Calculated properties

crystal, space group, system, functional, remark, result, measured
antiperovskite Mn3HgN, -, -, DFT (PBEsol), not the ground state, lowest optical-branch frequency at the BZ center (negative for an imaginary mode) 145.0 cm-1, -
ordered KSe0.5S0.5, P63mc, -, DFT (r2SCAN), -, ε(0) 6.3, -
BeHg5Se4Te2, P3m1, -, r²SCAN+SOC, -, ΔHf -0.24 eV atom⁻¹, -
TaAl, P213, on the lattice of TaSi, hybrid DFT (HSE06), -, theoretical energy gap 0.00 eV, "unstrained TaAl (phase not stated): band gap 0 eV (metallic, no gap)"
Mg2CdHgSe4, Pm, on the lattice of Mg2CdHgTe4, DD-r²SCANH, -, theoretical Eg (direct) 2.080 eV, -
SnPbInI7, Cm, -, HSEsol, -, theoretical Eg (direct) 2.087 eV, -
ZnZrBi, P4/nmm, -, DFT (r2SCAN), -, DOS near EF (about ±0.4 eV) 0.448 states/eV per atom; maximum zone-centre vibrational frequency of the computational cell 235.2 cm-1, -
MgGeAs2, I-42d, at 4.5 GPa, hybrid DFT (HSE06), -, cell volume per atom 23.1 Å^3/atom, -
Sc2CSb, P63/mmc, -, AM05, -, ΔHf -0.78 eV atom⁻¹, -
WTiMo2Te8, Pmm2, at 1.5 GPa, r²SCAN+rVV10, -, lattice parameter a 3.555 Å; lattice parameter b 13.64 Å; c-axis lattice parameter 6.189 Å; mass per unit volume 7.992 g/cm^3; average nearest-neighbor distance ⟨dNN⟩ 2.719 Å; distance from tungsten to the closest atom in its first coordination shell 2.720 Å, -
CsRb2MgBr5, Immm, "+1.5% biaxial strain in the (100) plane, other dimensions held", DD-r²SCANH+SOC, -, theoretical energy gap 6.76 eV, -
Zr3BN, R-3, -, hybrid DFT (HSE06), -, cell volume per atom 15.5 Å^3/atom, -
KCuCl2, R-3m, +2% biaxial strain in the (0001) plane, DFT-LDA, -, ΔE vs. the undeformed cell 0.791 meV per atom; mean in-plane normal stress in the tension-positive convention 0.199 GPa, -
In5N4P, R3m, -2.25% uniaxial strain along [0001], r²SCAN+D4, -, "DOS near EF (about ±0.2 eV) 0.065 states/eV per atom; ΔE vs. the undeformed cell 5.023 meV per atom; uniaxial stress (+ tensile, − compressive) -4.048 GPa", -
NaAgGa2S2Te2, C2, on the lattice of NaAgAl2S2Te2, DFT (PBEsol), doubtful, ε(0) 11.5, -
TiMo3S5Se3, P3m1, -, r²SCAN+rVV10, -, cell volume per atom 19.2 Å^3/atom, -
Ga2Al2PBi3, R3m, -, PET-MAD-S 1.6 (machine-learned potential), without LO-TO splitting, maximum zone-center phonon frequency (no LO-TO splitting) 409 cm-1, -
Ge2S2SeTe, P3m1, -, rMS-RPBEl, -, DOS near EF (about ±0.2 eV) 0.371 states/eV per atom, -
SrMg2Bi2, Fmmm, -, hybrid DFT (HSE06), -, cell volume per atom 31.0 Å^3/atom, -
MgCN2, R-3m, -, hybrid DFT (HSE06), -, ΔHf -0.64 eV atom⁻¹, formation enthalpy -60.3 kcal/mol (298 K)
ZrPt8, I4/mmm, -, HSE03, -, cell volume per atom 15.6 Å^3/atom, -
Rb2CaCdAs2, P-4m2, -, PET-MAD-S 1.6 (machine-learned potential), -, bulk modulus 26 GPa, -
LuGaSe2, R-3m, -, WC, -, directionally averaged hole effective mass (harmonic mean) 0.192 m₀; Hill-averaged shear modulus GH 30.05 GPa; VRH Young's modulus 73.63 GPa; elastic modulus C11 85.24 GPa; elastic modulus C12 20.93 GPa, -
SrCaLa2Pt, P4/mmm, -, MACE-MPA-0 (machine-learned potential), without LO-TO splitting, maximum zone-center phonon frequency (no LO-TO splitting) 204 cm-1, -
Fr2K2Br3Cl, Pm, -, DFT (r2SCAN), -, mean bond length at the Cl site for 6-fold coordination 3.428 Å; mean bond length at the Br site for 6-fold coordination 3.505 Å, -
Cd3MnSe4, R3m, -, hybrid DFT (HSE06), not the ground state, cell volume per atom 28.3 Å^3/atom, -
rhombohedral graphite (C), R-3m, at 1.5 GPa, rev-vdW-DF2, -, cell volume per atom 8.4 Å^3/atom, C (R-3m) at ambient pressure: volume 8.74 Å³/atom (diffraction)
Sn3Ge8Pb, P3m1, -0.75% biaxial strain in the (11-20) plane, r²SCAN+rVV10, -, ΔE vs. the undeformed cell 1.275 meV per atom; mean in-plane normal stress in the tension-positive convention -1.022 GPa, -
Sr2PdCuN, P4/mmm, -, DFT (PBEsol), -, theoretical energy gap 0.00 eV, -
YTiRh2, P4/mmm, -, PET-OMat-S (machine-learned potential), -, lowest optical-branch frequency at the BZ center (negative for an imaginary mode) 94.08 cm-1, -
CdHgMg5S7, R3m, -, PET-OMAD-S+D3(BJ) (machine-learned potential), without LO-TO splitting, maximum zone-center phonon frequency (no LO-TO splitting) 405 cm-1, -
Sc2InAlN4, P4mm, -, DFT (PBEsol), doubtful: two programs disagree under PBEsol, lowest optical-branch frequency at the BZ center (negative for an imaginary mode) -92.26 cm-1, -